Simulation summary

| Crystal | Symmetry | Case | observed | Functional | Remark | Volume [Å³/atom] |
|---|---|---|---|---|---|---|
| InGa2As3 | No. 44 | +1% biaxial strain in the (010) plane | - | MACE-MPA-0 (machine-learned potential) | - | 26.0 |
| CuInGeS4 | No. 82 | - | - | GGA-PBE | - | 23.2 |
| CsCl-type RhAl | - | at 7.5 GPa | - | GGA-PBEsol | - | 12.7 |
| GeCo | No. 221 | spins ferromagnetic | - | GGA-PBE | - | 12.6 |
| ordered Zr0.25Hf0.75Si | No. 6 | +1.2% biaxial strain in the (001) plane | - | GGA-PBE | - | 17.6 |
| AuAg3In3Ga | No. 38 | -1% biaxial strain in the (010) plane | - | PET-OMat-S (machine-learned potential) | - | 20.3 |
| Mo3InSe3 | No. 176 | +1.5% uniaxial strain along [11-20] | - | LDA | - | 20.8 |
| W3VSi8 | C2/m | - | - | GGA-PBE | - | 13.5 |
| hexagonal K3Sb | - | at 3 GPa | K3Sb (P63/mmc) at ambient pressure: volume 42.02 Å³/atom (diffraction) | PET-OMAD-S (machine-learned potential) | - | 35.0 |
| ordered Sn3.5Ge1.5C | No. 156 | - | - | GGA-PBE | - | 28.7 |
| YSc2GaN4 | No. 166 | R-3m order with 20% unlike pairs | - | SevenNet-l3i5 (machine-learned potential) | - | 11.9 |
| Au3Cu | No. 221 | - | volume 17.07 Å³/atom (diffraction) | GGA-PBE | - | 16.5 |
| Ge2Si | No. 139 | - | - | PET-MAD-S 1.6 (machine-learned potential) | - | 18.1 |
| In5GaAs6 | No. 115 | - | - | GGA-PBEsol | - | 27.3 |
| NaNO2 | No. 44 | +0.8% uniaxial strain along [010] | unstrained NaNO2 (Imm2): volume 13.83 Å³/atom (diffraction) | CHGNet 0.3.0 (machine-learned potential) | doubtful: it relaxed to a cell whose proportions differ from the given one's by over 8% | 14.0 |
| Ta2VC3 | Immm | +0.75% biaxial strain in the (100) plane | - | LDA | - | 10.2 |
| HfTaMoSi6 | No. 3 | - | - | GGA-PBEsol | - | 14.5 |
| alpha-quartz SiO2 | - | -1% biaxial strain in the (0001) plane | unstrained SiO2 (P3221): volume 12.54 Å³/atom (diffraction) | Vashishta (force field) | - | 12.4 |
| Nb2WMoS8 | No. 187 | +0.5% uniaxial strain along [11-20] | - | GFN1-xTB (tight binding) | doubtful: it relaxed to a cell whose proportions differ from the given one's by over 8% | 16.9 |
| θ-Ni2Si | P63/mmc | at 6 GPa | Ni2Si (P63/mmc) at ambient pressure: volume 10.51 Å³/atom (diffraction) | GGA-PBEsol | - | 10.4 |
| Ru5PdGe2Si | No. 38 | at 3 GPa | - | GGA-PBEsol | - | 13.8 |
| ordered Sn0.5Si0.5O2 | No. 5 | +2% biaxial strain in the (010) plane | - | MACE-MPA-0 (machine-learned potential) | - | 19.3 |
| wurtzite GaP | P63mc | - | GaP (F-43m): volume 20.24 Å³/atom (diffraction) | GFN1-xTB (tight binding) | - | 22.5 |
| monoclinic BaBiO3 | No. 12 | +1% biaxial strain in the (001) plane | unstrained BaBiO3 (C2/m): volume 16.35 Å³/atom (diffraction) | r²SCAN | - | 16.8 |